Simulation summary

InPO2 (R-3m) was studied in SCAN (remark: doubtful: it includes the strain energy of another functional's geometry), where its formation energy equals -1.05 eV/atom. Within evGW0@r2SCAN, ZnBeSe2 (I-42d) is found to have a calculated E_gap of 4.01 eV. Within r2SCAN, pyrochlore Lu2Ti2O7 (Fd-3m) (+1% biaxial strain in the (001) plane, other dimensions held) is found to have a total energy per atom referenced to zero strain of 3.509 meV atom⁻¹ and a mean in-plane stress σ∥ (positive = tensile) of 4.841 GPa. PtNiPd8 (Cmmm) was studied in r2SCAN (remark: doubtful), where its ΔE_mix vs. I4/mmm Pd4Ni and I4/mmm Pd4Pt equals -1.706 meV atom⁻¹. Within PET-OMat-S (machine-learned potential), Al2Pt4TiY (P-6m2) is found to have a frequency of the lowest Γ-point optical mode (negative values denote imaginary frequencies) of 51.96 cm^-1. Within r2SCAN+rVV10, Zr2NiSb (Amm2) is found to have a calculated E_gap of 0.00 eV. RbPSe3 (Immm) (on the lattice of RbPS3) was studied in HSEsol, where its calculated E_gap equals 1.14 eV. Al4ScY (F-43m) was studied in HSE06, where its volume per atom equals 19.2 Å³/atom. Within HSE06, Li5NBr2 (Immm) is found to have a cell length a of 3.881 angstrom, a b lattice parameter of 6.019 angstrom, a unit-cell parameter c of 11.74 angstrom, a density of 2.526 g/cm³, a mean nearest-neighbour (NN) spacing of 2.099 angstrom and a minimum first-shell distance around Br of 2.669 angstrom. When it is measured, a = 6.024, b = 11.796, c = 3.907 Å (powder X-ray diffraction, on the paper's own axes). Hf3TeSe (Cmcm) was studied in r2SCAN+D3(BJ), where its mean interatomic distance between selenium and its 5 nearest neighbouring atoms equals 2.750 angstrom. AlB2N2P (I-4m2) (at 10 GPa) was studied in DD-r2SCANH, where its calculated E_gap equals 2.12 eV. CuKTe (P63/mmc) was studied in PET-OMAD-S (machine-learned potential), where its incompressibility equals 31 GPa. ordered Mg0.75Hg0.25Te (P-43m) (at 4 GPa) was studied in HSE06, where its frequency of the lowest Γ-point optical mode (negative values denote imaginary frequencies) equals 21.88 cm^-1. Within HSE06, Cu3Cr (Pm-3m) is found to have a magnetic moment of 0.00 Bohr magnetons per atom. HfTiPdCu (P4mm) was studied in mBEEF, where its volume per atom equals 15.8 Å³/atom. Within HISS+SOC, ordered In0.4Al0.6As0.6P0.4 (R3m) is found to have a calculated minimum direct energy gap of 2.523 eV. Within PBEsol, Sc2RuSn (P4/mmm) is found to have a frequency of the lowest Γ-point optical mode (negative values denote imaginary frequencies) of 88.28 cm^-1, a ρab (phonon-limited, 300 K) of 21.00 uOhm cm, a ρc (phonon-limited, 300 K) of 24.68 uOhm cm, a λep of 0.282 and an average distance an electron travels between collisions at 300 K of 10.87 nm. SrAsH (P21/m) (+1.6% biaxial strain in the (010) plane, other dimensions held) was studied in PBEsol (remark: without LO-TO splitting), where its ω_max(Γ) equals 1873 cm^-1. Within r2SCAN, CdAgCa2 (P4/mmm) is found to have a room-temperature resistivity of 12.0 uOhm cm. Al2Co3Ge2 (Immm) (-0.5% biaxial strain in the (100) plane) was studied in r2SCAN, where its volume per atom equals 12.6 Å³/atom. Within PET-OMat-S (machine-learned potential), Cd3PbSSe3 (Pmm2) is found to have a frequency of the lowest Γ-point optical mode (negative values denote imaginary frequencies) of 11.02 cm^-1. Within PET-OMat-S (machine-learned potential), rutile niobium dioxide (P42/mnm) (at 2.5 GPa) is found to have a frequency of the lowest Γ-point optical mode (negative values denote imaginary frequencies) of 94.57 cm^-1. Sn2OF2 (C2/m) was studied in M08-HX, where its calculated E_gap equals 5.40 eV. B5N3As2 (Amm2) was studied in PBEsol, where its volume per atom equals 10.8 Å³/atom. Within vdW-DF, Al2Li (Fm-3m) is found to have a volume per atom of 19.4 Å³/atom. beta-Al2TiO5 (Cmcm) (-2% uniaxial strain along [001]) was studied in HSE06, where its calculated E_gap equals 4.70 eV. Within r2SCAN, Ga2In3B2As7 (R3m) is found to have a frequency of the lowest Γ-point optical mode (negative values denote imaginary frequencies) of 31.43 cm^-1. Within PBEsol, RbTlSe (R3m) is found to have an elastic stiffness constant C13 of 14.10 GPa, an elastic stiffness constant C33 of 24.02 GPa, an elastic stiffness constant C44 of 10.74 GPa, a Poisson's ratio (Voigt–Reuss–Hill average) of 0.309, a speed of sound (longitudinal, polycrystalline) of 2.128 km s⁻¹ and a transverse sound velocity vt of the polycrystalline aggregate of 1.119 km s⁻¹. Pt2Cu2AsPS4 (Cm) was studied in r2SCAN, where its minimum first-shell distance around Cu equals 2.230 angstrom and its d_max from Cu to its first coordination shell equals 2.295 angstrom. Within PBEsol, YCuTe2 (R3m) is found to have a volume per atom of 30.9 Å³/atom. ZnCoSr2O2Se2 (P3m1) was studied in PBEsol (remark: not the ground state; doubtful: the cells may be in different spin or electronic states, so their differences needn't come from the stated change), where its magnetic moment equals 0.37 Bohr magnetons per atom. AgCo3C (Pm-3m) was studied in HSE06 (remark: doubtful), where its speed of sound (longitudinal, polycrystalline) equals 5.851 km s⁻¹, its transverse sound velocity vt of the polycrystalline aggregate equals 3.258 km s⁻¹ and its elastic Debye temperature θD equals 474.9 K.